First-principles data

K4Po3 (#186) by r2SCAN+rVV10 => average volume per atom 45.5 A^3/atom
YVO4 (yttrium vanadate) (#141) by DFT (r2SCAN) => average volume per atom 13.3 A^3/atom; vs lab value: volume = 13.28 Å³/atom (diffraction)